DFT results

We ran HSE06 on InTlS$_{2}$ (indium thallium sulfide) (space group I4/mcm) and found that its theoretical band gap is 0.00 eV. Experimentally, InTlS2 (layered, C2/c) has a band gap of 2.28 eV (fundamental absorption edge). When Ca$_{3}$NBi (space group P6$_{3}$/mmc) is calculated with PBEsol, the volume is 24.2 Å³ per atom. Measurements on Ca3NBi (Pm-3m) find a volume of 23.36 Å³/atom (diffraction). We ran HSE06+D3(BJ) on ordered GaBr$_{0.5}$Cl$_{0.5}$ (space group Amm2) (remark: doubtful: it relaxed to a cell whose proportions differ from the given one's by over 8%) and found that its volume is 27.1 Å³ per atom. We ran GFN1-xTB (tight binding) on Al$_{4}$P$_{2}$AsSb (space group Pmm2) (at 1 GPa) and found that its volume is 21.8 Å³ per atom. When intermetallic Hf$_{2}$PdAu (space group Fm-3m) is calculated with HSE12s, the bulk modulus is 155 GPa. When KCuTe (potassium copper telluride) (space group P-6m2) is calculated with PBEsol (remark: doubtful), the static permittivity is 11.0. When Heusler Co$_{2}$MnGa (space group Fm-3m) (+2% biaxial strain in the (111) plane) is calculated with vdW-DF-cx, the density of states within about 0.2 eV of the Fermi level is 0.633 states/eV per atom, the mean Fermi velocity is 1.829 10⁵ m/s, the spin polarisation near the Fermi level is 66.62 % and the largest spin moment on one atom is 2.754 μB. As measured, unstrained Co2MnGa (L21, Fm-3m) has an ordered moment of 3 μB (for Mn). When B$_{2}$PAs (space group Pmc2$_{1}$) (-1.2% biaxial strain in the (001) plane) is calculated with rSCAN, the volume is 12.3 Å³ per atom. We ran PBEsol on intermetallic Ta$_{6}$NiPt (space group Pm-3) and found that its transverse speed of sound in a polycrystal is 2.502 km/s and its elastic Debye temperature is 327.1 K. When VNbGe4 (space group C2/m, monoclinic) is calculated with PBEsol, the density of states within about 0.2 eV of the Fermi level is 0.373 states/eV per atom, the shear modulus (Hill average) is 117.4 GPa, the Young's modulus (Hill average) is 279.6 GPa, the Poisson's ratio (Hill average) is 0.191, the longitudinal speed of sound in a polycrystal is 6.224 km/s and the transverse speed of sound in a polycrystal is 3.848 km/s. When intermetallic Zr$_{2}$MoAu (space group P4/mmm) is calculated with PBEsol, the volume is 18.6 Å³ per atom. We ran PBEsol on In$_{2}$GaAl$_{2}$N$_{5}$ (indium gallium aluminum nitride) (space group R3m) (+2% uniaxial strain along [1-100], other dimensions held) (remark: without LO-TO splitting) and found that its top optical phonon is 795 cm⁻¹. When TlCdBiCl6 (space group P312) is calculated with HSE06, the lowest optical phonon at the zone centre (negative if imaginary) is 30.30 cm⁻¹. When PdIr7Si4 (space group I-42m) is calculated with PET-OMat-S (machine-learned potential), the shear modulus (Hill average) is 55.27 GPa, the Young's modulus (Hill average) is 153.9 GPa, the elastic constant C11 is 406.2 GPa, the elastic constant C12 is 153.2 GPa, the elastic constant C13 is 153.6 GPa and the elastic constant C33 is 406.4 GPa. We ran LDA on intermetallic Ca$_{10}$CuAg (space group I4/mmm) and found that its density of states within about 0.4 eV of the Fermi level is 1.042 states/eV per atom, its highest zone-centre vibration of the computed cell is 194.3 cm⁻¹ and its energy of mixing from Ca5Ag and Ca5Cu in the P4/mmm structure is 0.573 meV/atom. When Cd3MgS3Te (space group P3m1) is calculated with SCAN+rVV10, the theoretical band gap is 0.45 eV. We ran r2SCAN-L on FeB-type HfSi (space group Pnma) (at 5 GPa) and found that its density of states within about 0.2 eV of the Fermi level is 0.213 states/eV per atom. We ran MACE-MPA-0+D3(BJ) (machine-learned potential) on Al8P5Sb3 (space group Pm) (+2.25% biaxial strain in the (010) plane) (remark: without LO-TO splitting) and found that its top optical phonon is 408 cm⁻¹. When Ti4ZnCoN2 (space group Amm2) (-2.4% biaxial strain in the (010) plane) is calculated with HSE06, the theoretical band gap is 0.00 eV. We ran PBEsol on SnWSSe3 (space group P3m1) and found that its theoretical band gap is 0.00 eV. When intermetallic HfSn$_{2}$ (space group I4/mcm) is calculated with r2SCAN+D3(BJ)+SOC, the energy of formation is -0.15 eV per atom. We ran HSE06 on intermetallic Mg$_{3}$Sc$_{2}$Ru (space group P4/mmm) and found that its volume is 21.2 Å³ per atom. We ran HISS on intermetallic Ta$_{3}$Cu$_{2}$ (space group I4/mmm) (remark: without LO-TO splitting) and found that its top optical phonon is 207 cm⁻¹. We ran r²SCAN on intermetallic TiAg (space group Pmma) (remark: without LO-TO splitting) and found that its top optical phonon is 222 cm⁻¹.